Calculated properties

With optB88-vdW, we obtain for Cu2GaAlO4 (#164) (-0.8% (0001) biaxial strain) a mean atomic volume of 10.6 Å3/atom.
Calculations on Nb2MoNi (#123) with PET-OMat-S (machine-learned potential) yield a mean atomic volume of 15.8 Å3/atom.
Calculations on B2 ZnY (Pm-3m) with rev-vdW-DF2 yield a density of states N(E) averaged over approximately E_F ± 0.2 eV of 1.153 states/eV per atom, an average v_F of 2.923 10⁵ m/s, a Hill shear modulus of 33.54 GPa, a Hill-averaged Young's modulus of 85.60 GPa, a C11 of 93.05 GPa and a C12 of 48.99 GPa. Measurements on it find a C11 of 99.7 GPa (single crystal, single-crystal measurement) and a C12 of 46.5 GPa (single crystal, single-crystal measurement).
Calculations on In2Al6Sb5As3 (#156) ((0001) plane strained biaxially by -1.5%, remaining dimensions unchanged) with DFT-r2SCAN yield a threshold energy for strong absorption (10 per micrometer) of 2.566 eV, a reflectance at 589 nm of 33.30 %, a real part of the complex refractive index at 589 nm of 3.720, an Im(ñ) at 589 nm of 0.177, a real part of the complex refractive index at 193 nm of 1.101 and an Im(ñ) at 193 nm of 2.420.
With DFT-r2SCAN, we obtain for Mn3Ni5 (Cmmm) (-2% uniaxial strain along [010]) a density of states N(E) averaged over approximately E_F ± 0.2 eV of 0.454 states/eV per atom, a DOS spin polarization near E_F of -27.19 % and a highest spin moment of any atom of 3.624 Bohr magnetons.
Calculations on Ni3In (Pm-3m) (no spin) with DFT (LDA) yield a density of states N(E) averaged over approximately E_F ± 0.4 eV of 1.368 states/eV per atom.
Calculations on Ba2ScBiO6 (Fm-3m) with DFT-HSE06 yield a calculated E_g of 3.63 eV.
Calculations on C3H20N4S10 (Fmm2) with r²SCAN+D3(BJ) (remark: without LO-TO splitting) yield a highest optical phonon frequency at Γ of 3216 cm^-1.
With DFT-PBEsol, we obtain for CsHgZnSe2 (Cmme) a density of states N(E) averaged over approximately E_F ± 0.2 eV of 0.623 states/eV per atom.
Calculations on Be6CdHgTe8 (F-43m) with TPSSh yield a calculated E_g of 1.76 eV.
With DFT-PBEsol, we obtain for Mn2SeTe (#59) (+3% (001) biaxial strain) (remark: not the ground state) a calculated E_g of 0.00 eV. When Mn2SeTe (alloy, P63mc) is measured, the band gap is 2.7 eV (film, UV-visible optical transmission).
Calculations on Ni3Ga (I4/mmm) (+1.5% uniaxial strain along [110]) with optB86b-vdW (remark: doubtful: the average over energy may be far from the value at the Fermi level itself, and can even change the other way) yield a density of states N(E) averaged over approximately E_F ± 0.2 eV of 1.216 states/eV per atom.
Calculations on TlYbO2 (#166) with SCAN+rVV10 (remark: 4f levels left out) yield a hole eff. mass (directional harmonic avg.) of 0.586 m₀.
With EV93, we obtain for Fe2Pt (Fd-3m) (spins parallel) (remark: doubtful) a DOS spin polarization near E_F of -7.06 %.
With rev-vdW-DF2, we obtain for Nb3VSe10 (#6) a mean atomic volume of 25.7 Å3/atom.
With DFT-PBEsol, we obtain for InBiSb2O8 (I-4) (remark: doubtful) a hole eff. mass (directional harmonic avg.) of 2.800 m₀.
Calculations on Ga2O3 (gallia) (#62) (+2.25% uniaxial strain parallel to [100]) with rev-vdW-DF2 yield a conduction-band effective mass of 0.23 m₀. In experiments on Ga2O3 (β, C2/m), the electron mass is 0.28 m_e (isotropic average, n-type, optical Hall effect).
Calculations on CrPt6P (P4/mmm) with PBEsol+DMFT yield a calculated E_g of 0.00 eV.
Calculations on Sr2ZnPBi (#11) with DFT (LDA) yield an enthalpy of formation of -0.86 eV per atom.
Calculations on Pb2ZnSnTe4 (#123) (P = 1 GPa) with DFT-PBEsol yield a mean atomic volume of 29.9 Å3/atom.
Calculations on Rb2KAu3Bi2 (#166) ([0001]–[11-20] shear strain: +4.5%) with MS0 yield a calculated E_g (direct) of 1.263 eV.
With DFT-PBEsol, we obtain for Zr2HfCu3 (#123) a lowest optical phonon frequency at Γ (imaginary shown as negative) of 70.56 cm^-1.
Calculations on VF4 (vanadium(IV) fluoride) (#14) (ferromagnetic (001) planes stacked antiferromagnetically) with r²SCAN+D3(BJ) yield a highest spin moment of any atom of 0.974 Bohr magnetons and a ΔE with respect to the FM-initialized state of -8.16 meV per V atom.
Calculations on CrPt6Cu (#123) (P4/mmm atomic arrangement with 67% mixed pairs) with BEEF-vdW (remark: doubtful: it includes the strain energy of another functional's geometry) yield an energy difference ΔE with respect to the Fm-3m ordered configuration of -11.29 meV per atom.